Calculated properties

Cu₂InGaS₄ (space group No. 82) | PET-MAD-S 1.6 (machine-learned potential) | atomic volume: 19.9 Å³/atom
tetrataenite (NiFe) | PBE | atomic volume: 11.3 Å³/atom [measured: volume = 11.49 Å³/atom (diffraction)]
BaHgO₂ (space group No. 152) | vdW-DF2 | atomic volume: 21.6 Å³/atom [measured: BaHgO2 (P6322): volume = 20.59 Å³/atom (diffraction)]
GaIn₅N₆ (space group No. 156), (112̄0) plane strained biaxially by -1.5% | GFN1-xTB (tight binding) | atomic volume: 16.3 Å³/atom
GaGe₁₁ (space group No. 8) | PET-MAD-S 1.6 (machine-learned potential) (remark: doubtful: it relaxed to a cell whose proportions differ from the given one's by over 8%) | atomic volume: 18.8 Å³/atom
Ge₂STe (space group No. 8), under 6 GPa pressure | PBEsol | atomic volume: 20.6 Å³/atom
Sr₂GaTaO₆ (space group No. 87), -3% uniaxial deformation along [001] | PBEsol | atomic volume: 12.1 Å³/atom [measured: unstrained Sr2GaTaO6 (I4/m): volume = 12.27 Å³/atom (298 K, diffraction)]
In₂Al₃As₅ (space group No. 160), (0001) plane strained biaxially by +2% | LDA | atomic volume: 25.0 Å³/atom